Calculated properties

1. 14H-SiC (P3m1), +3% biaxial strain in the (0001) plane: PBE0@PBE calculated bandgap 3.2 eV; vs experiment: unstrained SiC (phase not stated): band gap 2.99 eV (indirect)
2. Li2MgHg (Fm-3m): DFT (PBE) volume per atom 18 Å³ per atom
3. Pb2BiTaS6 (C2/m): hybrid DFT (HSE06) calculated bandgap 1.0 eV
4. rhombohedral KBiO$_2$ (R$\bar{3}$m): BLYP calculated bandgap 1.0 eV
5. monoclinic FeAsS (P2$_1$/c), -2.25% biaxial strain in (001), no Poisson relaxation: hybrid DFT (HSE06) (remark: doubtful: the k-points may have missed a band edge, or a crossing of bands) calculated E$_g$^dir 1.851 eV; vs experiment: unstrained FeAsS (P21/c): band gap 0.78 eV
6. GeSiSb2O (Cc): DFT (PBEsol) volume per atom 24 Å³ per atom
7. orthorhombic AgCu$_2$Sn (Pmm2), under uniaxial strain of -0.75% in the [001] direction: PET-OMat-S (machine-learned potential) strain energy 0.109 meV per atom, σ$_{uniaxial}$ (tensile > 0) -0.278 GPa
8. rhombohedral NiPt (R$\bar{3}$m), same cell size and shape as NiCu: DFT-LDA net spin moment 0.2 Bohr magnetons per atom; vs experiment: unstrained Ni0.5Pt0.5 (alloy, Fm-3m): saturation moment per atom 0.22 μB (average moment per atom)
9. hexagonal HfMo$_2$N$_3$ (P$\bar{6}$m2), (0001) biaxial strain, ε = +2.4%: DFT (PBEsol) volume per atom 11 Å³ per atom
10. LiMoPO5 (Pnma), +1% biaxial strain in the (100) plane, other dimensions held: DFT-LDA average nearest-neighbor distance ⟨d$_{NN}$⟩ 1.687 Å, minimum distance from Mo to its nearest neighbors 1.887 Å, first-shell Mo bond distance (max.) 2.109 Å
11. SrPbTi2O6 (Fm-3m): SevenNet-l3i5 (machine-learned potential) polycrystalline longitudinal sound velocity 6.678 km/s, v$_t$ (polycrystal) 3.776 km/s, Debye temperature from elastic constants 540.5 K
12. α-Sr$_3$P$_2$O$_8$ (R$\bar{3}$m): DFT (PBE) hole effective mass (harmonic mean over directions) 1.990 m0
13. trigonal BaNa$_2$S$_2$ (P$\bar{3}$m1): DFT-LDA K$_0$ 42 GPa
14. SnGeSi2O8 (C2): rigid-ion Morse (force field) volume per atom 20 Å³ per atom
15. triclinic Li$_6$MnB$_4$O$_{10}$ (P$\bar{1}$): PBE+U E$_{form}$ -2.6 eV/atom
16. Ga4Te2SeS (P3m1): PBE+D3(BJ) (remark: doubtful: the gap is so narrow that the bands may be inverted) m$_e$* 0.12 m0
17. hexagonal BaI$_2$ (P$\bar{6}$2m): PBE0@PBE calculated E$_g$^dir 4.587 eV
18. cubic Nb$_3$Sb (Pm$\bar{3}$n), +2% biaxial strain in (111), no Poisson relaxation: optB88-vdW mean density of states in a window of roughly ±0.2 eV centred on E$_F$ 0.659 states/eV per atom
19. orthorhombic GeSiCSn (Pmn2$_1$), under uniaxial strain of +2% in the [001] direction: DFT (PBEsol) strain energy 2.641 meV per atom, σ$_{uniaxial}$ (tensile > 0) 2.418 GPa
20. hexagonal In$_2$GaAlS$_6$ (P$\bar{6}$m2): DFT (PBE) E$_{form}$ -0.6 eV/atom
21. orthorhombic W$_3$MoTe$_8$ (Pmm2), +3% biaxial strain in (010), no Poisson relaxation: rev-vdW-DF2 average nearest-neighbor distance ⟨d$_{NN}$⟩ 2.756 Å, minimum distance from Mo to its nearest neighbors 2.755 Å, first-shell Mo bond distance (max.) 2.758 Å
22. trigonal HfMoN$_2$ (P$\bar{3}$m1), ordered, space group P$\bar{3}$m1, 25% unlike pairs: DFT (PBEsol) volume per atom 11 Å³ per atom
23. CaCu5-type YCo$_5$: DFT (PBEsol) net spin moment 1.1 Bohr magnetons per atom; vs experiment: saturation moment per atom 1.388 μB
24. rhombohedral Li$_7$TaO$_6$ (R3): DFT (PBEsol) density ρ 4.204 g/cm³, average nearest-neighbor distance ⟨d$_{NN}$⟩ 1.919 Å, a-axis lattice constant 5.532 Å, c-axis lattice parameter 14.56 Å, mean bond length between the Ta site and its 6 nearest neighbours 2.008 Å
25. tetragonal LaZnSb$_2$ (P4/nmm): DFT (r2SCAN) (remark: doubtful: it includes the strain energy of another functional's geometry) E$_{form}$ -0.7 eV/atom
26. tetragonal SnTi$_2$N$_2$O (I4mm): MACE-MPA-0 (machine-learned potential) E$_{form}$ -1.3 eV/atom
27. monoclinic ZrTiPt$_2$Si$_4$ (Pm), (010) biaxial strain, ε = +0.75%: DFT (PBE) volume per atom 15 Å³ per atom
28. B1 GeC: PET-MAD-S 1.6 (machine-learned potential) volume per atom 10 Å³ per atom
29. HfSn$_2$S$_5$Se, nanosheet, isotropic in-plane strain of -1.5%: MACE-MPA-0 (machine-learned potential) strain energy 5.276 meV per atom, average in-plane stress σ$_{2D}$ (+ tensile, − compressive) -1.456 N/m
30. infinite-layer CaCoO$_2$ (P4/mmm), ε = +2% along [100], all other strain components zero: DFT (PBE) average nearest-neighbor distance ⟨d$_{NN}$⟩ 2.060 Å, minimum distance from O to its nearest neighbors 1.901 Å, first-shell O bond distance (max.) 1.940 Å
31. monoclinic Mo$_4$SeTe$_7$ (Pm), (001) biaxial strain, ε = +1.5%: DFT-LDA m$_e$* 0.76 m0
32. orthorhombic CrMoO$_6$ (Amm2): revTPSS mean density of states in a window of roughly ±0.2 eV centred on E$_F$ 0.131 states/eV per atom